Simulation summary

At the DFT-PBEsol level, GaBN2 (P-4m2) (remark: doubtful: two programs disagree under PBEsol) shows a mean lattice thermal conductivity at 300 K of 88.47 W/(m K) and a lattice thermal conductivity along the c axis at 300 K of 75.03 W/(m K).
According to DFT-PBEsol, zinc-blende mercury telluride (+1% equibiaxial strain in (110)) (remark: doubtful) has a mean lattice thermal conductivity at 300 K of 2.326 W/(m K) and a mean lattice thermal conductivity at 300 K with a single isotope of each element of 2.336 W/(m K). As measured, unstrained HgTe (F-43m) has a thermal conductivity of 2.1 W/(m K) (293 K).
At the PET-OMat-S (machine-learned potential) level, Ge3TiO8 (Pmmm) shows a mean lattice thermal conductivity at 300 K of 17.21 W/(m K) and a mean lattice thermal conductivity at 300 K with a single isotope of each element of 17.62 W/(m K).
According to PET-OMat-S (machine-learned potential), hexagonal zinc sulfide ([0001]–[11-20] shear strain: +2.25%) has a mean lattice thermal conductivity at 300 K of 31.78 W/(m K), a lattice thermal conductivity across the c axis at 300 K of 31.64 W/(m K), a lattice thermal conductivity along the c axis at 300 K of 32.06 W/(m K) and a mean lattice thermal conductivity at 300 K with a single isotope of each element of 34.74 W/(m K). As measured, unstrained ZnS (F-43m) has a thermal conductivity of 27 W/(m K) (m-ZnS grade). As measured, unstrained ZnS (wurtzite, P63mc) has a thermal conductivity of 27 W/(m K) (in the basal plane). As measured, unstrained ZnS (zincblende, F-43m) has a thermal conductivity of 0.264 W/(cm K) (273 K).
At the PET-OMAD-S (machine-learned potential) level, Cd1 Mg1 Se2 (No. 26) shows a mean lattice thermal conductivity at 300 K of 4.381 W/(m K) and a mean lattice thermal conductivity at 300 K with a single isotope of each element of 4.483 W/(m K).
At the DFT-PBEsol level, hexagonal zinc telluride (No. 186) shows a mean lattice thermal conductivity at 300 K of 18.21 W/(m K), a lattice thermal conductivity across the c axis at 300 K of 17.95 W/(m K) and a mean lattice thermal conductivity at 300 K with a single isotope of each element of 18.88 W/(m K). Experimentally, ZnTe (F-43m) has a thermal conductivity of 0.18 W/(cm K) (300 K, lattice part). Experimentally, ZnTe (cubic, F-43m) has a thermal conductivity of 0.18 W/(cm K), or 18 W/(m K) (300 K).
At the PET-OMat-S (machine-learned potential) level, S1 Se1 Zn2 (No. 115) (superlattice, 2/2 stacking) shows a mean lattice thermal conductivity at 300 K of 13.40 W/(m K), a lattice thermal conductivity across the c axis at 300 K of 13.96 W/(m K), a lattice thermal conductivity along the c axis at 300 K of 12.30 W/(m K) and a mean lattice thermal conductivity at 300 K with a single isotope of each element of 13.93 W/(m K).
According to PET-OMAD-S (machine-learned potential), disilicon dinitride oxide (No. 36) has a mean lattice thermal conductivity at 300 K of 66.03 W/(m K) and a mean lattice thermal conductivity at 300 K with a single isotope of each element of 67.01 W/(m K).
At the PET-MAD-S 1.6+D3(BJ) (machine-learned potential) level, γ-InSe (R3m) shows a mean lattice thermal conductivity at 300 K of 8.894 W/(m K), a lattice thermal conductivity across the c axis at 300 K of 12.45 W/(m K), a lattice thermal conductivity along the c axis at 300 K of 1.792 W/(m K) and a mean lattice thermal conductivity at 300 K with a single isotope of each element of 9.084 W/(m K). In experiments on it, the thermal conductivity is 0.76 W/(m K) (along c, 295 K, time-domain thermoreflectance), the thermal conductivity is 10.42 W/(m K) (γ, in the basal plane) and the thermal conductivity is 0.76 W/(m K) (γ, along c).
According to PET-OMat-S (machine-learned potential), As1 Mg2 Na2 Sb1 (No. 129) (superlattice, 2/2 stacking) has a mean lattice thermal conductivity at 300 K of 1.159 W/(m K), a lattice thermal conductivity across the c axis at 300 K of 1.429 W/(m K), a lattice thermal conductivity along the c axis at 300 K of 0.617 W/(m K) and a mean lattice thermal conductivity at 300 K with a single isotope of each element of 1.189 W/(m K).
According to PET-OMat-S (machine-learned potential), Ga3 In1 N4 (No. 25) has a mean lattice thermal conductivity at 300 K of 74.24 W/(m K) and a mean lattice thermal conductivity at 300 K with a single isotope of each element of 83.94 W/(m K). Experiment gives In0.25Ga0.75N (alloy, P63mc) a thermal conductivity of 2.8 W/(m K) (film, 608 nm, 295 K, time-domain thermoreflectance).
According to PET-MAD-S 1.6 (machine-learned potential), Ca2BeN2 (I4/mmm) has a mean lattice thermal conductivity at 300 K of 14.04 W/(m K), a lattice thermal conductivity across the c axis at 300 K of 14.93 W/(m K), a lattice thermal conductivity along the c axis at 300 K of 12.26 W/(m K) and a mean lattice thermal conductivity at 300 K with a single isotope of each element of 14.56 W/(m K).
At the DFT-PBEsol level, Bi4 Ga1 In3 (No. 121) (remark: doubtful: two programs disagree under PBEsol; metallic, and in good metals electrons carry most of the heat; the lattice part leaves out scattering by electrons, so may be too high) shows a mean lattice thermal conductivity at 300 K of 3.899 W/(m K), a lattice thermal conductivity across the c axis at 300 K of 4.145 W/(m K), a lattice thermal conductivity along the c axis at 300 K of 3.406 W/(m K) and a mean lattice thermal conductivity at 300 K with a single isotope of each element of 3.901 W/(m K).
According to PET-OMat-S+D3(BJ) (machine-learned potential), calcium telluride (No. 194) ([1-100] axis strained uniaxially by +1.5%) has a mean lattice thermal conductivity at 300 K of 5.441 W/(m K), a lattice thermal conductivity across the c axis at 300 K of 5.033 W/(m K), a lattice thermal conductivity along the c axis at 300 K of 6.257 W/(m K) and a mean lattice thermal conductivity at 300 K with a single isotope of each element of 5.615 W/(m K).
At the PET-OMAD-S+D3(BJ) (machine-learned potential) level, wurtzite cadmium selenide shows a mean lattice thermal conductivity at 300 K of 6.084 W/(m K), a lattice thermal conductivity across the c axis at 300 K of 5.718 W/(m K), a lattice thermal conductivity along the c axis at 300 K of 6.815 W/(m K) and a mean lattice thermal conductivity at 300 K with a single isotope of each element of 6.235 W/(m K). Experiment gives it a thermal conductivity of 9 W/(m K) (300 K, approximate), a thermal conductivity of 6.2 W/(m K) (hexagonal, point group 6mm, single crystal, in the basal plane, 293 K) and a thermal conductivity of 6.9 W/(m K) (hexagonal, single crystal, along c, undoped).
According to DFT-r2SCAN, Ga1 N3 Sc2 (No. 139) (under an applied pressure of 9 GPa) has a mean lattice thermal conductivity at 300 K of 7.639 W/(m K), a lattice thermal conductivity across the c axis at 300 K of 9.926 W/(m K), a lattice thermal conductivity along the c axis at 300 K of 3.067 W/(m K) and a mean lattice thermal conductivity at 300 K with a single isotope of each element of 7.647 W/(m K).